Computed values

Within HSE06, AlBN2 (P-6m2) is found to have a calculated electronic band gap of 3.6 eV.
Within MS2, HfCo4Al8 (I4/mmm) is found to have a calculated electronic band gap of 0.0 eV.
LiSe2O2Cl (Imm2) (same cell size and shape as LiS2O2Cl) was studied in PBEsol+D3, where its calculated electronic band gap equals 0.6 eV.
Within PBE+D3(BJ), Cd3SSe2 (R3) (+3% (0001) biaxial strain) is found to have a calculated electronic band gap of 0.6 eV.
In experiments on unstrained HfSiO4 (amorphous), the band gap is 6.0 eV. Within PBEsol, hafnium silicate (HfSiO4) (I4_1/amd) (strained +1.12% in shear between [100] and [001]) is found to have a calculated electronic band gap of 5.1 eV.
Measurements on TiO2 (P42/mnm) find a band gap of 3.1 eV (rutile, nominal reported gap). Within HSE06, rutile (titanium dioxide) is found to have a calculated electronic band gap of 3.2 eV.
Within LDA, ScGaAlInO6 (R3) (-1.5% strain applied along the [0001] axis) is found to have a calculated electronic band gap of 3.3 eV.
Cu2Hg2N (P4/mmm) was studied in LDA (remark: doubtful: it relaxed to a cell whose proportions differ from the given one's by over 8%), where its calculated electronic band gap equals 0.0 eV.
CaPb2Zr3O9 (P4mm) (-0.5% (001) biaxial strain) was studied in HSE06, where its calculated electronic band gap equals 3.7 eV.
Experiment gives unstrained AlP (zincblende, F-43m) a band gap of 2.42 eV (300 K, indirect). B3 aluminum phosphide (strained +0.75% in shear between [110] and [001]) was studied in PBEsol, where its calculated electronic band gap equals 1.4 eV.
FeRuCo2Ni2 (Pm) (-1% strain applied along the [010] axis) was studied in PBE, where its calculated electronic band gap equals 0.0 eV.
In experiments on unstrained CsCl (Pm-3m), the band gap is 8.3 eV. Within HSE06@PBE, CsCl (Fm-3m) (on the lattice of RbCl) is found to have a calculated electronic band gap of 6.4 eV.
lithium orthotitanate (Li4TiO4) (Cmcm) (+1% strain applied along the [001] axis) was studied in PBE+U, where its calculated electronic band gap equals 5.0 eV.
Within LDA, GaN5O14 (I-4) (P = 3 GPa) is found to have a calculated electronic band gap of 1.9 eV.
Within LDA, HP3-silicon disulfide is found to have a calculated electronic band gap of 2.6 eV.
Within HSEsol, SnHf2SiO8 (Cmm2) is found to have a calculated electronic band gap of 4.6 eV.
As measured, GaP (P63mc) has a band gap of 2.19 eV (nanostructure, film, 10 K, photoluminescence excitation). Within HSE06, wurtzite gallium phosphide is found to have a calculated electronic band gap of 2.1 eV.
ZrSn3S8 (C2/m) (-0.5% uniaxial strain along [010]) was studied in PBE0@PBE (remark: doubtful: the k-points may have missed a band edge, or a crossing of bands), where its calculated electronic band gap equals 1.6 eV.
Within r2SCAN, PbCd6S7 (R3m) is found to have a calculated electronic band gap of 1.5 eV.
MnFePd3Ni3 (P-4m2) (+1% uniaxial strain along [110]) was studied in LDA, where its calculated electronic band gap equals 0.0 eV.
Ge2STe (Cm) (-0.75% (100) biaxial strain) was studied in revPBE, where its calculated electronic band gap equals 0.4 eV.
SnGe (C2/m) (+0.75% biaxial strain in the (001) plane) was studied in r2SCAN, where its calculated electronic band gap equals 0.0 eV.
Measurements on unstrained Sn3N4 (γ, spinel, Fd-3m) find a band gap of 1.6 eV (direct, approximate). tin nitride (Sn3N4) (P31c) (+2.4% strain applied along the [1-100] axis) was studied in PBE0, where its calculated electronic band gap equals 2.1 eV.
Within PBE0, aluminium chloride (AlCl3) (C2/m) (-1% strain applied along the [010] axis) is found to have a calculated electronic band gap of 7.3 eV.
Within GW (G0W0@PBE), GaB2N2P (Cm) is found to have a calculated electronic band gap of 2.3 eV.
Mo2SeTe3 (P3m1) (-3% strain applied along the [0001] axis) was studied in GW (G0W0@PBE) (remark: doubtful), where its calculated electronic band gap equals 0.8 eV.
Within PBE, GaBP2 (P-4m2) is found to have a calculated electronic band gap of 0.4 eV.
Within rVV10, germanium carbide (GeC) (Pm) (+1% strain applied along the [100] axis) is found to have a calculated electronic band gap of 0.0 eV.
WHfO4 (Pnc2) was studied in RPBE, where its calculated electronic band gap equals 0.0 eV.
Within LDA, antiperovskite Co3SnC (spin-paired calculation) is found to have a calculated electronic band gap of 0.0 eV.
HfSnO4 (P-4m2) was studied in GW (G0W0@LDA), where its calculated electronic band gap equals 3.4 eV.
Experimentally, LaNbO4 (C2/c) has an optical gap of 4.35 eV (from a fit that allows for excitons, at an unstated temperature, by diffuse reflectance, on a powder). LaNbO4 (Cmmm) was studied in HSEsol, where its calculated electronic band gap equals 3.4 eV.